r2SCAN gives CrVO4-type VPO4 (Cmcm) a current spin polarization P (maximized over direction) of 0.0 %, a maximal altermagnetic spin-splitting energy of 0.00 eV, an avg. altermagnetic splitting ΔE_avg of 0.000 eV and a stabilization energy of the best altermagnetic state over the best non-altermagnetic state of -3.9 meV per magnetic atom.

r²SCAN+rVV10 gives ZrCl3 (R-3c) an average volume per atom of 24.9 Å^3/atom. In experiments on ZrCl3 (C2/m), the volume is 40.84 Å³/atom (diffraction).

r²SCAN+rVV10 predicts that CaNi2SiAs (P4/nmm) has a formation energy from the elements of -0.72 eV/atom.

r2SCAN gives WBaO4 (Cmcm) a theoretical density of 5.54 g/cm3, a decomposition energy (negative if stable) of 57 meV atom⁻¹ and a cohesion energy of 6.38 eV/atom. As measured, WBaO4 (tetragonal, I41/a) has a density of 6.35 g/cm³.

HSE06 predicts that Na2N3F (C2/m) has a theoretical electronic band gap of 5.63 eV.

r²SCAN+rVV10 predicts that MnRaO2 (Cmcm) has a net magnetic moment μ of 0.00 μ_B/atom.

r²SCAN+D3 predicts that P2NHBr6 (P1) has a theoretical electronic band gap of 2.89 eV.

HSE06 predicts that MnCo3F12 (P-1) has a net magnetic moment μ of 0.38 μ_B/atom.

r²SCAN+rVV10 predicts that BiAuCs2 (Cmme) has a net magnetic moment μ of 0.00 μ_B/atom.

r²SCAN+rVV10 gives GaTlS2 (I4/mcm) a theoretical density of 6.02 g/cm3, a decomposition energy (negative if stable) of 31 meV atom⁻¹ and a cohesion energy of 3.62 eV/atom. As measured, GaTlS2 (C2/c) has a density of 5.72 g/cm³ (single crystal, 293 K).

r²SCAN+rVV10 gives Li2PtAs2 (P21/c) a theoretical density of 7.04 g/cm3, a decomposition energy (negative if stable) of -18 meV atom⁻¹ and a cohesion energy of 3.81 eV/atom.

r2SCAN predicts that ReCu3Ba4O12 (R-3m) has an average volume per atom of 13.3 Å^3/atom.

r²SCAN+rVV10 predicts that RbS (P63/mmc) has a bulk modulus of 17 GPa.

r2SCAN gives Ir2NiHf (Fm-3m) a net magnetic moment μ of 0.00 μ_B/atom.

r2SCAN predicts that AlLi2NaH6 (P21/c) has an average volume per atom of 9.4 Å^3/atom.

PBE predicts that Zn5Li13Si2 (R3m) has a net magnetic moment μ of 0.00 μ_B/atom.